Within HSE06+BSE, MgSO4 [#141] is found to have an E_b^exc of the direct-exciton ground state of 1.214 eV and a n_BSE(589 nm) of 1.723. In the lab, MgSO4 (orthorhombic) shows a refractive index of 1.56 (at 589 nm, 298 K).

ScZr2Al [#119] was studied in DFT (r2SCAN), where its mean density of states in a window of roughly ±0.2 eV centred on E_F equals 0.734 states/eV per atom, its mean Fermi velocity ⟨v_F⟩ equals 2.440 10⁵ m/s, its intraband plasma frequency ω_p (isotropic average) equals 2.284 eV, its intraband plasma energy for polarisation parallel to the basal plane equals 2.097 eV, its intraband plasma energy for polarisation parallel to the c axis equals 2.618 eV and its (ρλ)_avg over directions equals 28.20 10⁻¹⁶ Ω m².

Fr5CuO2Te [#123] (biaxially strained by -1% in the (110) plane) was studied in DFT-PBEsol (remark: without LO-TO splitting), where its highest Γ-point phonon frequency equals 610 cm^-1.

Within LDA (VWN), MgZn2O3 [#119] is found to have a calculated band gap of 1.43 eV. In the lab, MgZn2O3 (alloy, P63mc) shows a band gap of 3.99 eV (film, optical transmission).